Computed values

Experiment gives Cr2GeC (P63/mmc) a = 2.961, c = 12.122 Å (Cr2AlC type). At the r2SCAN+D3 level, Cr$_{2}$GeC MAX phase shows a lattice parameter a of 2.997 Å and a cell length c of 11.898 Å.
In experiments on Ti6K2O13 (C2/m), the volume is 12.73 Å³/atom (diffraction). According to B3LYP, jeppeite (Ti$_{6}$K$_{2}$O$_{13}$) has an atomic volume of 12.9 Å³ per atom.
At the revPBE+D3 level, A15 GaV$_{3}$ in Pm$\bar{3}$n shows a m$_{spin}$(V) of 0.12 μ_B.
In the lab, GaN (P63mc) shows a = 3.189, c = 5.186 Å (wurtzite, single crystal, 5e+19 carriers per cm³, 298 K, platelets grown at high pressure, high free-electron concentration, X-ray diffraction). At the B3LYP level, alpha-GaN shows a lattice parameter a of 3.211 Å and a cell length c of 5.230 Å.
At the BLYP level, B$_{6}$O in R$\bar{3}$m shows a calculated band gap E$_{g}$ of 2.13 eV.
When RbCl (Fm-3m) is measured, the formation enthalpy is -103.4 kcal/mol (298 K). At the r2SCAN+rVV10 level, rock-salt RbCl shows a ΔE$_{f}$ of -2.28 eV/atom.
At the rVV10 level, Heusler SnVFe$_{2}$ shows a m$_{spin}$(Fe) of 1.37 μ_B and a m$_{spin}$(V) of 0.00 μ_B.
At the SCAN level, lead chromium oxide (PbCrO$_{4}$) in P2$_{1}$/c shows an isotropic shear modulus of 22.1 GPa, an orientation-averaged Young's modulus of 57.9 GPa, an isotropic Poisson's ratio of 0.309, an elastic stiffness coefficient c$_{11}$ of 115 GPa, an elastic stiffness coefficient c$_{12}$ of 22.7 GPa and an elastic stiffness coefficient c$_{13}$ of 31.4 GPa.
In experiments on Na2Ta4O11 (R-3c), the band gap is 4.1 eV (powder, UV-vis diffuse reflectance). At the revPBE+D3 level, sodium tantalum oxide (Na$_{2}$Ta$_{4}$O$_{11}$) in R$\bar{3}$c shows a calculated band gap E$_{g}$ of 3.61 eV.
According to revPBE, H-phase Ti$_{2}$CS has a ΔE$_{f}$ of -1.20 eV/atom.
Measurements on GdSi (Pnma) find a volume of 22.12 Å³/atom (diffraction). According to PBE+D3, gadolinium silicide (GdSi) in Pnma has an atomic volume of 21.5 Å³ per atom.
At the r2SCANh level, CuCdSe$_{2}$O$_{6}$ in P2$_{1}$/c shows a lattice parameter a of 7.476 Å, a unit-cell parameter b of 10.465 Å, a cell length c of 7.282 Å and a β of 93.94 °.
At the r2SCAN+U+rVV10 level, BiCu$_{3}$O$_{8}$Se$_{2}$Cl francisite shows a net magnetization of 0.20 μB per atom.
Experiment gives AuTi (P4/nmm) a = 3.335, c = 6.028 Å. According to revPBE+D3, B11 AuTi has a lattice parameter a of 3.277 Å and a cell length c of 5.996 Å.
At the revPBE level, full-Heusler InTiNi$_{2}$ shows an atomic volume of 14.7 Å³ per atom.
At the r2SCAN level, orthorhombic AlGdO$_{3}$ shows an E$_{coh}$ of 6.80 eV/atom.